Calculated properties

GGA-PBEsol gives rutile TiO₂ (+3.6% biaxial strain in the (001) plane, other dimensions held) an energy relative to the unstrained structure of 33.33 meV/atom and a mean in-plane stress (negative in compression) of 13.31 GPa.
As measured, HfSe2 (1T, P-3m1) has a smallest direct gap of 2.02 eV (reflectivity). r²SCAN predicts that HfSe₂ (I4̄2d) has a computed lowest direct band-gap energy E_dir of 2.529 eV.
r²SCAN gives FeSb2 (Pnnm) a highest spin moment of any atom of 1.460 μ_B.
mBJ gives HfZr₂TiO₈ (Pmm2) a computed band gap of 3.24 eV.
GGA-PBEsol gives Si5C4Sn (R3m) (at 15 GPa) a computed band gap of 0.00 eV.
Experimentally, InS (β, orthorhombic, Pnnm) has a band gap of 2.07 eV (indirect). r2SCAN+D3(BJ) predicts that InS (P6₃/mmc) (started as NiAs type) has a computed band gap of 0.00 eV.
In the lab, MgCrO4 (phase not stated) shows a formation enthalpy of -321.1 kcal/mol (298 K). LAK predicts that MgCrO₄ (I4₁/amd) (remark: doubtful: it includes the strain energy of another functional's geometry) has a formation enthalpy of -2.17 eV atom⁻¹.
GGA-PBE predicts that PbNbO3 (Pm-3m) has a crystal density of 8.490 g cm⁻³, a mean NN distance of 2.211 Å, a cell parameter a of 4.083 Å and a mean distance d_avg of the 6 nearest atoms from the Nb site of 2.042 Å.
GGA-PBEsol predicts that Mg₄CuGaO₆ (P2/m) (at 4 GPa) has a longest Ga–neighbour distance in the first coordination sphere of 1.902 Å and a ΔV/V0 of -2.702 %.
GGA-PBE gives rock-salt CaSe (Fm-3m) a volume of 26.5 Å³/atom.
GGA-PBEsol predicts that MgCd₄ZnS₆ (P3m1) has a CBM effective mass of 0.15 m_e.
GGA-PBEsol predicts that RbYCdN₂ (P222) (+1.2% biaxial strain in the (100) plane) (remark: doubtful: the gap is so narrow that the bands may be inverted) has a CBM effective mass of 0.28 m_e.
GGA-PBE predicts that MgRu₆As₂P₂ (Amm2) (+2% biaxial strain in the (001) plane) has a volume of 14.8 Å³/atom.
Measurements on Ta2O5 (phase not stated) find a band gap of 3.9 eV. r2SCANh gives Ta₂O₅ (Pmmn) a computed band gap of 3.53 eV.
GGA-PBEsol predicts that LaRhSn₃ (I4mm) has a formation enthalpy of -0.70 eV atom⁻¹.
SevenNet-0 (machine-learned potential) gives PbZnS₂ (R3̄m) (remark: doubtful: it includes the strain energy of another functional's geometry) a formation enthalpy of -0.50 eV atom⁻¹.
GGA-PBE predicts that Ti₆Ni₇Ga₁₆ (Fm3̄m) (at 3 GPa) has a density of states within about 0.4 eV of the Fermi energy of 0.427 states/eV per atom.
DFT-LDA predicts that B₂NP (P6̄m2) (remark: doubtful) has a c44 of 10.66 GPa and an isotropic Poisson ratio (VRH) of 0.289.
PET-MAD-S 1.6 (machine-learned potential) predicts that AlB₄As₅ (R3m) has a c44 of 78.63 GPa.
PET-OMat-S (machine-learned potential) predicts that NiAgIn₂ (C2/m) has an isotropic shear modulus μ (Hill approximation) of 27.08 GPa, an E_Hill of 72.62 GPa, an isotropic Poisson ratio (VRH) of 0.341, an aggregate compressional wave velocity VP of 3.733 km s⁻¹, a polycrystalline shear wave velocity of 1.833 km s⁻¹ and a Debye temperature ΘD from the average sound velocity of 224.3 K.
DFT-LDA gives a 2D slab of TaSe₂ (+1.5% uniaxial strain along a shortest lattice vector) an electron work function of 5.67 eV.
r²SCAN predicts that a 2D slab of Sn₂BiNbO₆ has an electron affinity χ of 2.77 eV.
GGA-PBEsol gives Ti₂NbCo₈Cu (Pmm2) a density of states within about 0.4 eV of the Fermi energy of 1.345 states/eV per atom.
Experiment gives PdSi (Pnma) a formation enthalpy of -57.7 kJ/mol (298 K). GGA-PBE gives PdSi (F4̄3m) (remark: doubtful: it includes the strain energy of another functional's geometry) a formation enthalpy of -0.03 eV atom⁻¹.